When MgO8P2SrV [P-1] is calculated with r²SCAN+U (remark: without LO-TO splitting), the highest Γ-point phonon frequency is 1164 1/cm.
We ran PBEsol+U on PdAs2O6 [P-31m] (remark: without LO-TO splitting) and found that its highest Γ-point phonon frequency is 723 1/cm.
We ran r²SCAN+rVV10 on BiInS2 [R-3m] (remark: has imaginary modes; without LO-TO splitting) and found that its highest Γ-point phonon frequency is 339 1/cm.
When LiInSe2 [Pna21] is calculated with r²SCAN+rVV10 (remark: without LO-TO splitting), the highest Γ-point phonon frequency is 358 1/cm.
We ran r2SCAN on RhGeSbO6 [P-31c] (remark: without LO-TO splitting) and found that its highest Γ-point phonon frequency is 724 1/cm.
When ZrTaC2 [R-3m] is calculated with r2SCAN (remark: without LO-TO splitting), the highest Γ-point phonon frequency is 697 1/cm.
When GeSb2Te4 [R3m] is calculated with r²SCAN+rVV10 (remark: without LO-TO splitting), the highest Γ-point phonon frequency is 187 1/cm. When GeSb2Te4 (alloy, R-3m) is measured, the highest zone-centre phonon is 172.5 cm⁻¹ (film, Raman scattering at 633 nm).
When HoK3O7Si2 [P63/mcm] is calculated with r2SCAN (remark: without LO-TO splitting), the highest Γ-point phonon frequency is 1061 1/cm.
We ran r²SCAN+rVV10 on OsCl4 [Cmmm] (remark: without LO-TO splitting) and found that its highest Γ-point phonon frequency is 376 1/cm.
When M′-type O4SmTa is calculated with r2SCAN (remark: without LO-TO splitting), the highest Γ-point phonon frequency is 810 1/cm.
When Ag5Ba [P6/mmm] is calculated with r2SCAN (remark: without LO-TO splitting), the highest Γ-point phonon frequency is 168 1/cm.
We ran r²SCAN+rVV10 on BiMnSe3 [P21/m] (remark: without LO-TO splitting) and found that its highest Γ-point phonon frequency is 247 1/cm.
We ran r2SCAN on CuLuS3Sr [Cmcm] (remark: without LO-TO splitting) and found that its highest Γ-point phonon frequency is 308 1/cm.
We ran r2SCAN on AgAsSSe [Pm] (remark: without LO-TO splitting) and found that its highest Γ-point phonon frequency is 397 1/cm.
When Ba2AgWO6 [C2/m] is calculated with r2SCAN (remark: without LO-TO splitting), the highest Γ-point phonon frequency is 812 1/cm.
When K2S3Si [C2/m] is calculated with r²SCAN+rVV10 (remark: without LO-TO splitting), the highest Γ-point phonon frequency is 593 1/cm.
We ran r²SCAN+U+rVV10 on MnCl2·H2O [Pnma] (remark: has imaginary modes; without LO-TO splitting) and found that its highest Γ-point phonon frequency is 3663 1/cm.
When C4H14MnN8O6 [P-1] is calculated with r²SCAN+rVV10 (remark: without LO-TO splitting), the highest Γ-point phonon frequency is 3573 1/cm.
We ran r2SCAN on K4SnSb2F14 [P-1] (remark: without LO-TO splitting) and found that its highest Γ-point phonon frequency is 557 1/cm.
We ran r²SCAN+U on CrLaO6Ti [P-31c] (remark: has imaginary modes; without LO-TO splitting) and found that its highest Γ-point phonon frequency is 731 1/cm.
When BiFO3S [P21/m] is calculated with r2SCAN (remark: has imaginary modes; without LO-TO splitting), the highest Γ-point phonon frequency is 965 1/cm.
We ran r2SCAN on B2CaO6Zr [R-3] (remark: without LO-TO splitting) and found that its highest Γ-point phonon frequency is 1238 1/cm.
We ran r2SCAN on IMgNZn [Pnma] (remark: without LO-TO splitting) and found that its highest Γ-point phonon frequency is 687 1/cm.
We ran r²SCAN+rVV10 on C2H4AgN5O5 [Cc] (remark: without LO-TO splitting) and found that its highest Γ-point phonon frequency is 3455 1/cm.